{"compound": "wolframite-type nickel molybdate", "space_group": "P2/c, no. 13", "system": "-1.2% [100] uniaxial strain", "experiment": "unstrained NiMoO4 (P2/c): highest zone-centre phonon = 852 cm⁻¹ (polycrystal, 295 K, Raman spectroscopy)", "method": "DFT-r2SCAN", "remark": "not the ground state; without LO-TO splitting", "highest optical phonon frequency at Γ [cm⁻¹]": 844}
{"compound": "I4K2Te", "space_group": "I4/mmm, no. 139", "method": "DFT-r2SCAN", "remark": "without LO-TO splitting", "highest optical phonon frequency at Γ [cm⁻¹]": 130}
{"compound": "Ca2LiRh3", "space_group": "R-3m, no. 166", "method": "DFT-PBEsol", "remark": "without LO-TO splitting", "highest optical phonon frequency at Γ [cm⁻¹]": 440}
{"compound": "KAgPCl6", "space_group": "C2", "method": "PET-MAD-S 1.6 (machine-learned potential)", "remark": "without LO-TO splitting", "highest optical phonon frequency at Γ [cm⁻¹]": 396}
{"compound": "Al2CuGaLa", "space_group": "I4mm, no. 107", "system": "-3% (001) biaxial strain", "method": "MACE-MPA-0 (machine-learned potential)", "remark": "without LO-TO splitting", "highest optical phonon frequency at Γ [cm⁻¹]": 288}
{"compound": "LaNi", "space_group": "R-3m, no. 166", "method": "DFT-PBEsol", "remark": "without LO-TO splitting", "highest optical phonon frequency at Γ [cm⁻¹]": 255}
{"compound": "Cd2Hg2S5Zn", "space_group": "I-4m2, no. 119", "system": "-0.5% (001) biaxial strain", "method": "DFT-PBEsol", "remark": "without LO-TO splitting", "highest optical phonon frequency at Γ [cm⁻¹]": 294}
{"compound": "orthorhombic magnesium silicon nitride", "space_group": "Pna2_1, no. 33", "system": "+1.5% (100) biaxial strain", "experiment": "unstrained MgSiN2 (wurtzite-derived orthorhombic, Pna21): highest zone-centre phonon = 1026 cm⁻¹ (powder, Raman)", "method": "DFT-r2SCAN", "remark": "without LO-TO splitting", "highest optical phonon frequency at Γ [cm⁻¹]": 944}
{"compound": "Ga2GeMgN4", "space_group": "Pmm2, no. 25", "method": "PET-MAD-S 1.6 (machine-learned potential)", "remark": "without LO-TO splitting", "highest optical phonon frequency at Γ [cm⁻¹]": 774}
{"compound": "Ta2Si", "space_group": "I4/mcm", "system": "+2.4% biaxial strain in the (110) plane", "method": "DFT-r2SCAN", "remark": "without LO-TO splitting", "highest optical phonon frequency at Γ [cm⁻¹]": 422}
{"compound": "MgPt3", "space_group": "Pm-3m, no. 221", "method": "DFT-PBEsol", "remark": "without LO-TO splitting", "highest optical phonon frequency at Γ [cm⁻¹]": 285}
{"compound": "AuI2Na", "space_group": "P6_3/mmc, no. 194", "method": "DFT-r2SCAN", "remark": "without LO-TO splitting", "highest optical phonon frequency at Γ [cm⁻¹]": 206}
{"compound": "hollandite titanium dioxide", "space_group": "I4/m, no. 87", "experiment": "TiO2 (P42/mnm): highest zone-centre phonon = 828 cm⁻¹ (300 K, polarised Raman)", "method": "DFT-r2SCAN", "remark": "without LO-TO splitting", "highest optical phonon frequency at Γ [cm⁻¹]": 848}
{"compound": "Cu6PdRh", "space_group": "P4/mmm, no. 123", "method": "PET-OMat-S (machine-learned potential)", "remark": "without LO-TO splitting", "highest optical phonon frequency at Γ [cm⁻¹]": 236}
{"compound": "Co3CuNbTa", "space_group": "R3m, no. 160", "system": "+3% (0001) biaxial strain", "method": "HSE12s", "remark": "without LO-TO splitting", "highest optical phonon frequency at Γ [cm⁻¹]": 403}
{"compound": "AsAuSi", "space_group": "R3m, no. 160", "system": "+1.5% [11-20] uniaxial strain", "method": "DFT-r2SCAN", "remark": "without LO-TO splitting", "highest optical phonon frequency at Γ [cm⁻¹]": 482}
{"compound": "Ba2CrO6Sb", "space_group": "Fm-3m, no. 225", "system": "+0.75% (111) biaxial strain", "method": "DFT-HSE06", "remark": "without LO-TO splitting", "highest optical phonon frequency at Γ [cm⁻¹]": 751}
{"compound": "chalcopyrite CdGeP2", "space_group": "I-42d", "system": "+1% biaxial strain in the (001) plane", "method": "DFT-HSE06", "remark": "without LO-TO splitting", "highest optical phonon frequency at Γ [cm⁻¹]": 389}
{"compound": "BaO3Sb", "space_group": "R-3, no. 148", "system": "-2.25% (11-20) biaxial strain", "experiment": "unstrained BaO3Sb (breathing-distorted cubic perovskite, Fm-3m): highest zone-centre phonon = 672 cm⁻¹ (powder, Raman scattering)", "method": "DFT-HSE06", "remark": "without LO-TO splitting", "highest optical phonon frequency at Γ [cm⁻¹]": 667}
{"compound": "GeNbNi", "space_group": "P4/nmm, no. 129", "method": "DFT-PBEsol", "remark": "without LO-TO splitting", "highest optical phonon frequency at Γ [cm⁻¹]": 302}
{"compound": "Ge2S2SeTe", "space_group": "P3m1", "system": "on the lattice of Sn2S2SeTe", "method": "r2SCAN+rVV10", "remark": "without LO-TO splitting", "highest optical phonon frequency at Γ [cm⁻¹]": 307}
{"compound": "InMgRbSr", "space_group": "F-43m, no. 216", "method": "DFT-PBEsol", "remark": "without LO-TO splitting", "highest optical phonon frequency at Γ [cm⁻¹]": 133}
{"compound": "AgCrNi2", "space_group": "P4/mmm, no. 123", "method": "DFT-PBEsol", "remark": "without LO-TO splitting", "highest optical phonon frequency at Γ [cm⁻¹]": 306}
{"compound": "half-Heusler MgPtSb", "system": "-1% (110) biaxial strain", "method": "DFT-PBEsol", "remark": "without LO-TO splitting", "highest optical phonon frequency at Γ [cm⁻¹]": 249}
{"compound": "Cs3S2Se2Ta", "space_group": "Fmm2, no. 42", "system": "+1% (001) biaxial strain", "method": "DFT-PBEsol", "remark": "without LO-TO splitting", "highest optical phonon frequency at Γ [cm⁻¹]": 427}
{"compound": "H6PdSr", "space_group": "R-3m, no. 166", "method": "DFT-PBEsol", "remark": "without LO-TO splitting", "highest optical phonon frequency at Γ [cm⁻¹]": 1970}
{"compound": "beta-GaSe", "space_group": "P63/mmc", "system": "+0.75% uniaxial strain along [1-100]", "experiment": "unstrained GaSe (hexagonal layered (beta), P63/mmc): highest zone-centre phonon = 306.4 cm⁻¹ (single crystal, Raman scattering)", "method": "rVV10", "remark": "without LO-TO splitting", "highest optical phonon frequency at Γ [cm⁻¹]": 287}
{"compound": "KSbF6 (potassium hexafluoroantimonate)", "space_group": "Fm-3m, no. 225", "method": "DFT-r2SCAN", "remark": "without LO-TO splitting", "highest optical phonon frequency at Γ [cm⁻¹]": 663}
{"compound": "Mo2V5", "space_group": "R-3m, no. 166", "system": "at the lattice parameters of Nb5Mo2", "method": "PET-OMat-S (machine-learned potential)", "remark": "without LO-TO splitting", "highest optical phonon frequency at Γ [cm⁻¹]": 167}
{"compound": "TiAs (titanium arsenide)", "space_group": "P-6m2, no. 187", "system": "-2% (0001) biaxial strain", "method": "HSE12s", "remark": "without LO-TO splitting", "highest optical phonon frequency at Γ [cm⁻¹]": 265}
{"compound": "C2Zr3", "space_group": "P-3m1, no. 164", "system": "-1.5% (11-20) biaxial strain", "method": "DFT-PBEsol", "remark": "without LO-TO splitting", "highest optical phonon frequency at Γ [cm⁻¹]": 588}
{"compound": "ordered Hg0.25Cd0.75Te", "space_group": "Amm2, no. 38", "method": "CHGNet 0.3.0 (machine-learned potential)", "remark": "without LO-TO splitting", "highest optical phonon frequency at Γ [cm⁻¹]": 118}